Calculated properties

Formula	Space group	Case	experiment	Method	Remark	top zone-centre optical mode [cm-1]
trigonal Ge2S2SeTe	P3m1	-	-	rVV10	without LO-TO splitting	336
WO3	Pm-3m	+3.6% biaxial strain in the (111) plane, other dimensions held	-	SevenNet-l3i5 (machine-learned potential)	without LO-TO splitting	508
monoclinic Cu2GeSTeSe	P21	-	-	PBEsol	without LO-TO splitting	310
tetragonal HfV5W2	I4/mmm	-	-	PBEsol	without LO-TO splitting	280
PbSi3Ge4	R3m	-1.5% biaxial strain in the (0001) plane	-	r²SCAN	without LO-TO splitting	396
rhombohedral Ba2Cu3	R-3m	-	-	PBEsol	without LO-TO splitting	154
chalcopyrite zinc tin phosphide	-	-	-	CAM-B3LYP+SOC	without LO-TO splitting	374
tetragonal Sc2Se	P4/nmm	with the lattice vectors of Sc2S	-	MACE-MPA-0 (machine-learned potential)	without LO-TO splitting	238
Cd3ZnSeTe3	R3m	-2.25% biaxial strain in the (10-10) plane	-	PBEsol	without LO-TO splitting	220
triclinic BaAuO4	P-1	-	-	r²SCAN	without LO-TO splitting	1177
trigonal Ga3NAs2	P3m1	(10-10)-plane biaxial strain: -1.2%	-	r²SCAN	without LO-TO splitting	591
rhombohedral HgGa4As4S	R3m	-	-	MACE-MPA-0 (machine-learned potential)	without LO-TO splitting	310
hexagonal AlIn2GaO6	P-6m2	-	-	PET-OMat-S (machine-learned potential)	without LO-TO splitting	699
CaMg2Ag2	I4/mmm	+2% biaxial strain in the (100) plane	-	N12	without LO-TO splitting	290
tetragonal Cu3Ag	I4/mmm	with the lattice vectors of Cu3In	-	PBEsol	without LO-TO splitting	199
monoclinic ScAlN2	P2/m	-	-	PET-OMAD-S (machine-learned potential)	without LO-TO splitting	748
tetragonal CdSc3Ag2	P4/mmm	-	-	r²SCAN	without LO-TO splitting	215
Hf6NiPt	Pm-3	-	-	r²SCAN	without LO-TO splitting	204
In4AsSb3	R3m	-	-	r²SCAN	without LO-TO splitting	207
monoclinic Ti2Ge2O7	C2/m	with the lattice vectors of Ti2Si2O7	-	MACE-MPA-0 (machine-learned potential)	without LO-TO splitting	981
rhombohedral SrPdH2	R-3m	-	-	r²SCAN	without LO-TO splitting	1868
rhombohedral Ta3Mo2	R-3m	-	-	HISS	without LO-TO splitting	254
Mg2WRh3	P4/mmm	-	-	MACE-MPA-0 (machine-learned potential)	without LO-TO splitting	261
tetragonal dinickel boride	I4/mcm	-2.4% uniaxial deformation along [001]	-	HISS	without LO-TO splitting	468
hexagonal LaIr3Zn2	P6/mmm	-	-	SevenNet-0 (machine-learned potential)	without LO-TO splitting	202
monoclinic Sr2SnI6	C2/m	(001)-plane biaxial strain: +1.5%	-	r2SCAN+D3(BJ)	without LO-TO splitting	143
CaF2-type nickel disilicide	-	(110)-plane biaxial strain: +0.75%	-	PBEsol	without LO-TO splitting	333
hexagonal ZrRu3Si2	P6/mmm	-	-	PBEsol	without LO-TO splitting	489
monoclinic zinc metavanadate	C2	shear strain of +3.6% between the [010] and [001] directions	unstrained ZnV2O6 (C2/m): highest zone-centre phonon 914 cm⁻¹ (powder, Raman)	PBEsol	without LO-TO splitting	985
orthorhombic Pd2Al	Cmc21	with the lattice vectors of Au2Al	-	PET-MAD-S 1.6 (machine-learned potential)	without LO-TO splitting	252
tetragonal Ba2AgO4	I4/mmm	-	-	SevenNet-l3i5 (machine-learned potential)	without LO-TO splitting	483
tetragonal AuCu2Zn	I4/mmm	-	-	PBEsol	without LO-TO splitting	208